As measured, Si0.5Ge0.5 (alloy, amorphous) has an optical gap of 1.43 eV (film, hydrogenated a-Si,Ge:H, about 50 at.% Ge, magnetron sputtered, Tauc plot).
Task: estimate the WC result for ordered Si$_{0.5}$Ge$_{0.5}$ (space group P$\bar{3}$m1) (+1.5% biaxial strain in the (0001) plane, other dimensions held).
Answer: theoretical energy band gap 0.00 eV

Q: What does HISS give for PtSBr$_2$ (space group P2$_1$/m)?
A: The theoretical energy band gap is 2.50 eV.

Q: What does TASK give for ordered Ba$_{0.5}$Sr$_{0.5}$YSe$_3$ (space group Cm)?
A: The theoretical energy band gap is 2.70 eV.

As measured, Ba2In2O5 (Ima2) has an optical gap of 2.94 eV (at an unstated temperature, by diffuse reflectance spectroscopy, on a polycrystal).
Q: What does HSE give for Ba$_2$In$_2$O$_5$ (space group C2/m)?
A: The theoretical energy band gap is 3.17 eV.